DFT (LDA) predicts that NiFe$_3$B$_2$ [Fmm2, #42] ((001) biaxial strain, ε = +1%) has a net magnetic moment μ of 0.73 μB/atom.

DFT-PBE predicts that ordered FeSn$_{0.25}$Si$_{0.75}$ [R3, #146] (uniaxially strained by +0.5% along [0001]) has a net magnetic moment μ of 0.51 μB/atom.

DFT (LDA) gives CuCdGe$_2$O$_6$ [R3, #146] a net magnetic moment μ of 0.10 μB/atom.

Measurements on NaFeO2 (R-3m) find a saturation moment per atom of 1.25 μB (in a saturating field, pulsed-field magnetization to 25 T). WC+U predicts that NaFeO2 [C2/m] has a net magnetic moment μ of 0.00 μB/atom.

vdW-DF-cx gives Ga$_2$Fe$_9$Si [I4/mmm, #139] a net magnetic moment μ of 1.47 μB/atom.

DFT-PBE predicts that FePdPtNi [Pmmm] (on the lattice of FeCoPtNi) has a net magnetic moment μ of 1.10 μB/atom.

PBE+U predicts that copper(II) orthovanadate (Cu$_3$V$_2$O$_8$) [P-1, #2] has a net magnetic moment μ of 0.00 μB/atom.

DFT-PBEsol gives WFe$_7$ [Im-3m, #229] a net magnetic moment μ of 1.72 μB/atom.

DFT-PBEsol predicts that barium iron niobate (Ba$_2$FeNbO$_6$) [P4/mmm, #123] ((001) biaxial strain, ε = +1.5%) has a net magnetic moment μ of 0.41 μB/atom.

DFT-HSE06 predicts that MnS [I-4m2] has a net magnetic moment μ of 0.00 μB/atom.

DFT-PBEsol predicts that Pd$_4$DyLi [F-43m, #216] ((001) biaxial strain, ε = -1.5%) (remark: doubtful: the cells may be in different spin or electronic states, so their differences needn't come from the stated change) has a net magnetic moment μ of 0.79 μB/atom.

AM05 gives CoMgO$_2$ [Pmn2$_1$, #31] ((010) biaxial strain, ε = +2%) a net magnetic moment μ of 0.75 μB/atom.

PBEsol+U gives chromium(III) fluoride (CrF$_3$) [R-3c, #167] (+3.6% biaxial strain parallel to (0001), zero out-of-plane strain) a net magnetic moment μ of 0.75 μB/atom.

TPSS gives NbRuSr$_2$O$_6$ [I4/m, #87] a net magnetic moment μ of 0.10 μB/atom.

revPBE gives IrLaBa$_2$O$_6$ [R-3, #148] ((0001) biaxial strain, ε = +2.4%) a net magnetic moment μ of 0.20 μB/atom.

DFT-PBEsol gives RhCo [P-6m2] (+2% biaxial strain in the (0001) plane) a net magnetic moment μ of 1.27 μB/atom.